Calculated properties

In₃PSb₂ (I4/mmm, No. 139) was studied in LDA, where its calculated band gap equals 0.00 eV.

Within LDA, MoZr₂N₃ (P3̄m1, No. 164) is found to have a calculated band gap of 0.00 eV.

Within RPBE, Ta₂NbN₃ (P3, No. 143) is found to have a calculated band gap of 0.00 eV.

AlB₅N₆ (R32, No. 155) (+1% biaxial strain in the (0001) plane) was studied in LAK, where its calculated band gap equals 4.46 eV.

Ti₃AlN (Pm3̄m, No. 221) (-1.5% uniaxial strain along [110]) was studied in HSE06, where its calculated band gap equals 0.00 eV.

Within HSE06, La₂GaScO₆ (P4/mmm, No. 123) (at 10 GPa) is found to have a calculated band gap of 4.36 eV.

La2Ti2O7 (Cmc21) (-1% biaxial strain in the (010) plane) was studied in HSEsol, where its calculated band gap equals 4.32 eV. Experiment gives unstrained La2Ti2O7 (monoclinic perovskite, P21) a band gap of 3.8 eV.

Within PBE, NaLiBi₂O₆ (R3, No. 146) is found to have a calculated band gap of 1.21 eV.

Within LDA, SnSiO₄ (Cmmm, No. 65) is found to have a calculated band gap of 1.77 eV.

γ-GaSe (R3m) (-2% biaxial strain in the (0001) plane) was studied in r2SCAN+D3(BJ), where its calculated band gap equals 1.69 eV. Experiment gives unstrained GaSe (R3m) a band gap of 2.0 eV.

LaYAl₂O₆ (P4/mmm, No. 123) (at 5 GPa) was studied in PBE0@PBE, where its calculated band gap equals 5.64 eV.

ZrO2 (P42/nmc) (+3.6% biaxial strain in the (001) plane, other dimensions held) was studied in HSE06@PBE, where its calculated band gap equals 5.46 eV. When unstrained ZrO2 (tetragonal, P42/nmc) is measured, the band gap is 5.8 eV.

Within LDA, Hf₂ZrNiSi₄ (Pm, No. 6) (+1% uniaxial strain along [010]) is found to have a calculated band gap of 0.00 eV.

NbReS2Se2 (P-6m2) (+2% uniaxial strain along [1-100], other dimensions held) was studied in LDA, where its calculated band gap equals 0.00 eV.

Within PBEsol, CoRhPt₂Cu₂ (Pmm2, No. 25) (on the lattice of CoRhNi2Cu2) is found to have a calculated band gap of 0.00 eV.

TaRu₂Co (P4/mmm, No. 123) was studied in PBEsol, where its calculated band gap equals 0.00 eV.